First-principles data

[rSCAN] B1 magnesium sulfide: volume = 18 Å³/atom; vs experiment: volume = 17.61 Å³/atom (diffraction)
[HSE06@PBE] cubic zirconium oxysulfide(001) slab in P2_13, 8.5 Å film: calculated band gap = 3.3 eV
[LDA] rocksalt strontium oxide(110) slab, 3.6 Å film: surface energy = 1.1 J/m2
[HSE06@PBE] monoclinic Bi2Sb2SeTe5 in Cm, free-standing 2D crystal, 2 layers: calculated band gap = 0.6 eV
[LAK] rhombohedral Al2AsSb(11-20) slab in R3m, 10.6 Å film: calculated band gap = 1.0 eV
[PBEsol] Ta2NbN3 in R32, neutral N vacancy, 24-atom cell, from the pure elements (remark: doubtful: it includes the strain energy of another functional's geometry): formation energy = 5.0 eV
[RPBE] tetragonal hafnia(100) slab in P4_2/nmc, 7.2 Å film: electron affinity = 1.9 eV; vs experiment: HfO2 (phase not stated): electron affinity = 2.7 eV
[HSE06@PBE] hexagonal indium monotelluride in P-6m2, free-standing 2D crystal, 2 layers: calculated band gap = 1.6 eV; vs experiment: InTe (P63/mmc): band gap = 1.8 eV (film, 2 layers, scanning tunnelling spectroscopy)